formula  symmetry  system  functional  remark  result  experiment
orthorhombic ordered Mn2In0.5Al0.5B2  Cmmm  -  PET-OMat-S (machine-learned potential)  doubtful: it relaxed to a cell whose proportions differ from the given one's by over 8%  mean atomic volume 9.8 Å³/atom  -
tetragonal VZnBaO4  I4mm  pressurized to 10 GPa  rev-vdW-DF2  -  average DOS within approximately ±0.2 eV of the Fermi level 0.371 states/eV per atom  -
tetragonal Sn3HfO8  P-4m2  pressurized to 16 GPa  PBE  -  calculated energy band gap 1.65 eV  -
rock-salt TiN  Fm-3m  +1% uniaxial strain along [001]  r²SCAN  -  calculated energy band gap 0.00 eV  unstrained TiN (rock-salt (B1), Fm-3m): band gap 0 eV (a metal, no gap)
Ti2W2C3N  Fmm2  -  MACE-MPA-0 (machine-learned potential)  without LO-TO splitting  maximum zone-center phonon frequency (no LO-TO splitting) 619 cm-1  -
CrCdSTe  P3m1  -  PBEsol  -  enthalpy of formation -0.19 eV/atom  -
monoclinic Bi2Sn2Ni3  Cm  uniaxially strained by +3% along [100], zero transverse strain  r2SCAN+rVV10  -  calculated energy band gap 0.00 eV  -
W2Sn2S3Se5  P3m1  -  PBE+D3(BJ)  -  mean atomic volume 21.1 Å³/atom  -
rhombohedral ordered Mg0.5Zn0.5HfO3  R3  -  PBEsol  -  calculated energy band gap 4.43 eV  -
ZrMnSn2  Pmm2  no spin  PBE  doubtful: it includes the strain energy of another functional's geometry  energy difference ΔE with respect to the ferromagnetically initialised state 612.3 meV per Mn atom  -
monoclinic Li2H2OTe  Pm  -  PBE  -  enthalpy of formation -0.91 eV/atom  -
trigonal NbWTa4C6  P3m1  -  PET-OMAD-S (machine-learned potential)  -  frequency of the lowest Γ-point optical mode (negative values denote imaginary frequencies) 31.25 cm-1  -
orthorhombic Ni9Pt2Pd  Cmmm  -  PBEsol  -  average DOS within approximately ±0.4 eV of the Fermi level 1.500 states/eV per atom; DOS spin polarization near E_F -63.22 %; largest local magnetic moment (spin contribution) 0.792 Bohr magnetons  -
trigonal TiWTa  P3m1  -  PET-OMat-S (machine-learned potential)  -  elastic constant C11 132.7 GPa; elastic constant C12 147.6 GPa; elastic constant C13 151.2 GPa; elastic constant C33 221.8 GPa; elastic constant C44 -88.75 GPa  -
Ga4S3Te3  Immm  -  MACE-MPA-0 (machine-learned potential)  doubtful: it relaxed to a cell whose proportions differ from the given one's by over 8%; without LO-TO splitting  maximum zone-center phonon frequency (no LO-TO splitting) 192 cm-1  -
cubic ordered PbHf0.5Ti0.5O3  Fm-3m  -2.25% biaxial strain parallel to (001)  PET-MAD-S 1.6+D3(BJ) (machine-learned potential)  -  mean atomic volume 12.6 Å³/atom  -
Zr3GeO8  P-4m2  -  rigid-ion Morse (force field)  doubtful; without LO-TO splitting  maximum zone-center phonon frequency (no LO-TO splitting) 935 cm-1  -
trigonal tellurium  -  -2% biaxial strain parallel to (0001)  PBE+D3(BJ)  -  mean atomic volume 31.2 Å³/atom  unstrained Te (P3121): volume 33.99 Å³/atom (diffraction)
cubic ordered Sn0.125Si0.875  P-43m  constrained to the GeSi7 lattice  LDA  -  K_0 111 GPa  -
SrAg4SnO4  C2  -  PBE  -  hole effective mass (harmonic mean over directions) 1.674 m_e  -
rhombohedral AlInO3  R-3c  -  MACE-MPA-0 (machine-learned potential)  -  G_VRH 49.84 GPa; VRH Young's modulus 136.6 GPa; elastic constant C11 288.2 GPa; elastic constant C12 233.2 GPa; elastic constant C13 80.21 GPa; elastic constant C33 262.4 GPa  -
orthorhombic Cu2Li2NCl  Immm  +1.5% biaxial strain parallel to (010)  r²SCAN  -  mean atomic volume 16.4 Å³/atom  -
trigonal ordered Mg0.5Cd0.5Te  P3m1  -0.75% biaxial strain parallel to (0001)  WC  -  calculated direct band gap 1.285 eV  -
cubic BTO  Pm-3m  -1.2% biaxial strain parallel to (001)  SCAN  -  mean atomic volume 12.5 Å³/atom  unstrained BaTiO3 (Pm-3m): volume 12.86 Å³/atom (diffraction)
ZnGeN2  R3m  -  PET-MAD-S 1.6+D3(BJ) (machine-learned potential)  -  mean atomic volume 11.4 Å³/atom  ZnGeN2 (Pna21): volume 11.40 Å³/atom (diffraction)
orthorhombic Ti2PbCaO6  Pmm2  -  MACE-MPA-0 (machine-learned potential)  doubtful: it relaxed to a cell whose proportions differ from the given one's by over 8%; without LO-TO splitting  maximum zone-center phonon frequency (no LO-TO splitting) 772 cm-1  -
monoclinic Mo2WN3  Cm  -  PET-MAD-S 1.6 (machine-learned potential)  -  enthalpy of formation -0.45 eV/atom  -
tetragonal GeTiO4  P-421m  +1.6% (001) biaxial strain, out-of-plane dimension fixed  PBE  -  ⟨d_NN⟩ 1.930 angstrom; shortest O nearest-neighbour distance 1.916 angstrom; maximum first-shell O–neighbour separation r_max 2.025 angstrom  -
trigonal SnSi2  P3m1  constrained to the GeSi2 lattice  PBE  -  calculated energy band gap 0.00 eV  -
antiperovskite AlFe3C  -  -  rev-vdW-DF2  -  net spin moment 0.60 Bohr magnetons per atom  -
tetragonal Al7Cu3Ir2Ru2  P4mm  +1.2% biaxial strain parallel to (100)  PET-OMAD-S (machine-learned potential)  -  strain-induced change in total energy 2.745 meV/atom; average in-plane stress (tensile positive) 2.752 GPa  -
tetragonal Cr2CN  P4/mmm  -  LDA  -  net spin moment 0.00 Bohr magnetons per atom  -